First-principles data

Formula & Symmetry & Functional & Remark & Mean atomic volume [Å3/atom] & measured \\
\hline
wurtzite mercury selenide & - & PBEsol & doubtful & 29 & HgSe (F-43m): volume 28.15 Å³/atom (diffraction) \\
Sn3S4Se2 & P3m1 & LDA & - & 23 & - \\